Computed values

compound & space group & system & method & result & observed \\
\hline
trigonal LaYO$_3$ & P3m1, #156 & (10-10) biaxial strain, ε$_∥$ = -1.5%, ε$_⊥$ = 0 & SevenNet-l3i5+D3(BJ) (machine-learned potential) & softest optical mode frequency at q = 0 (negative if unstable) 117.8 cm-1 & - \\
orthorhombic GaB$_3$N$_2$P$_2$ & Imm2, #44 & (010) biaxial strain, ε$_∥$ = +1.6%, ε$_⊥$ = 0 & DFT (LDA) & energy relative to the unstrained structure 7.511 meV per atom; average in-plane stress (tensile positive) 5.261 GPa & - \\
β-Ga2O3 & C2/m & +2% uniaxial strain along [010], other dimensions held & DFT-PBE & calculated minimum vertical band gap 1.800 eV & unstrained Ga2O3 (β, C2/m): smallest direct gap = 4.9 eV (ARPES) \\
monoclinic Au$_3$Bi$_2$Sn & C2/m, #12 & - & DFT-PBEsol & density 13.30 g cm⁻³; average nearest-neighbor distance 2.856 Å; lattice parameter a 9.229 Å; cell length b 5.353 Å; lattice angle β of the conventional cell 93.70 °; avg. NN distance at the Bi site (9 neighbors) 3.141 Å & - \\
Bi2RuAlO6 & R-3 & - & DFT-r2SCAN & electronic density of states near the Fermi level (within about 0.2 eV) 0.414 states/eV per atom; electron spin polarization in an energy window around E$_F$ -99.93 %; largest single-site spin moment (m$_{max}$) 0.750 μB & - \\
orthorhombic SrMgF$_4$ & Cmc2$_1$, #36 & - & DFT-PBE & average volume per atom 13.9 A^3/atom & SrMgF4 (P21): volume = 13.20 Å³/atom (150 K, diffraction) \\
trigonal In$_2$AlN$_3$ & P3m1, #156 & biaxial ε$_∥$ = -2%, (0001) plane & MACE-MPA-0+D3(BJ) (machine-learned potential) & energy relative to the unstrained structure 8.726 meV per atom; average in-plane stress (tensile positive) -5.238 GPa & - \\
rhombohedral LuYO$_2$F$_2$ & R3m, #160 & - & DFT-HSE06 & calculated minimum vertical band gap 6.861 eV & - \\